BiInTe3 (space group C2/m), atomically thin sheet, 2 layers thick by LDA (remark: doubtful: the cells may differ in a second way, such as a distortion that only some of them made, so their differences needn't come from the stated change) -> electron affinity 5.38 eV
ZnCd3Te4 (space group P-43m) by LDA (VWN) (remark: doubtful: it includes the strain energy of another functional's geometry) -> mixing enthalpy with respect to F-43m CdTe and F-43m ZnTe 6.599 meV per atom
MoW2S6, neutral Mo-site vacancy (V_Mo) in a sheet, supercell size: 36 atoms by r2SCAN -> VBM depth below vacuum 5.86 eV
LaYGeI2 (space group R3m), sheet, 3 layers by SevenNet-0+D3(BJ) (machine-learned potential) -> energy of cleavage 0.19 J m⁻²
cubic LaOF (space group F-43m) by LDA (remark: doubtful: it includes the strain energy of another functional's geometry) -> ΔH_f -4.03 eV atom⁻¹; vs measured: LaOF (R-3m): formation enthalpy -1211 kJ/mol, or -4.184 eV/atom (powder, 298 K, oxide melt drop solution calorimetry)
CdCl2 (space group P-4m2), sheet, 3 layers by r2SCAN+D3(BJ) (remark: doubtful: the cell may not be fully relaxed) -> energy of cleavage 0.21 J m⁻²
SnGe (space group P-6m2) by PBE -> ΔH_f 0.04 eV atom⁻¹
Mn3O4 (space group I41/amd), neutral H interstitial, 28-atom cell by PW91 (remark: doubtful: the moment doesn't fit the electron count, so bands are partly filled on this k-mesh) -> net spin magnetisation per cell 12.89 μ_B, maximum spin magnetic moment on a single atom 4.135 μ_B
B1 CaSe(110) slab, thickness t = 8.4 Å by revTPSS -> VBM depth below vacuum 4.48 eV
B20-type RhGe(001) slab, thickness t = 12.1 Å by PBEsol -> E_surf 1.37 J m⁻²
CuPt-ordered InGaSb2(11-20) slab (space group R3m), thickness t = 11.4 Å by LAK (remark: doubtful: it includes the strain energy of another functional's geometry) -> E_surf 0.45 J m⁻²
ScGaO3(100) slab (space group C2/m), thickness t = 12.5 Å by PBE -> electron affinity 2.93 eV